At the rVV10 level, rock-salt LiBr (remark: without LO-TO splitting) shows a top optical phonon of 158 cm⁻¹. When LiBr (Fm-3m) is measured, the highest zone-centre phonon is 171 cm⁻¹ (film, 295 K, far-infrared transmission minimum). According to PET-OMat, harmonic, on a structure that the potential relaxed and DFT didn't, rutile-type ZnF2 (remark: without LO-TO splitting) has a top optical phonon of 486 cm⁻¹. Experimentally, ZnF2 (P42/mnm) has a highest zone-centre phonon of 522 cm⁻¹ (rutile, single crystal, B2g, Raman). According to rVV10, Cs2Sb [Pnma] has a volume of 48 Å³ per atom. Experimentally, Cs2Sb (Pnma) has a volume of 46.27 Å³/atom (diffraction). At the LC-ωPBE level, wurtzite-stannite Cu2CdGeS4 [Pmn21] (on the r2SCAN structure) shows a computed least direct gap of 6.49 eV. Experiment gives it a band gap of 2.05 eV (orthorhombic wurtzite-like, quoted from earlier experiment). At the PBE+D3 level, barium yttrium copper oxide (Ba2YCu3O7) [Pmmm] shows an elastic constant C33 of 159 GPa, an elastic constant C44 of 52.3 GPa and an elastic constant C66 of 86.6 GPa. At the r2SCAN with independent particles and HSE06's gap level, zinc oxide (ZnO) (r2SCAN-optimized structure) shows an electronic permittivity of 3.77. When it is measured, the electronic permittivity is 3.75 (wurtzite). At the DFT-r2SCAN level, β-Cs2SO4 shows a volume of 20 Å³ per atom. As measured, Cs2SO4 (Pnma) has a volume of 20.00 Å³/atom (diffraction). At the r2SCAN+D4 level, full-Heusler InMnCu2 shows a spin moment of Mn of 3.95 μB. According to vdW-DF2, tetragonal CsPb2Br5 [I4/mcm] has an energy of formation of -1.3 eV per atom. At the DFT-HSE06 level, spinel CdIn2O4 [Fd-3m] shows a computed band gap of 2.5 eV. According to B3LYP, LaAu2Ge2 [I4/mmm] has an energy of formation of -0.6 eV per atom. According to HSE06+D3, chalcopyrite CuAlSe2 [I-42d] has an energy of formation of -0.8 eV per atom. According to r2SCANh, B2 CsI has a highest phonon at Γ with LO-TO splitting of 85.5 cm⁻¹ and a LO phonon at Γ of 85.5 cm⁻¹. When it is measured, the zone-centre LO phonon is 85 cm⁻¹ (CsCl type, infrared reflectivity oscillator fit). According to DFT-HSE06, sodium aluminum oxide (NaAl11O17) [P6_3/mmc] has a computed band gap of 6.5 eV. As measured, it has a band gap of 6.0 eV (β-alumina). At the revPBE+D3 level, MoPt2-type Pt2V shows an energy of formation of -0.6 eV per atom. In experiments on it, the formation enthalpy is -111.6 kJ/mol (direct synthesis calorimetry at 1473 K). At the DFT-r2SCAN level, Mn4Be3Si3O12S [P-43n] shows a lattice constant a of 8.264 Å. In the lab, it shows a = 8.25 Å (helvine).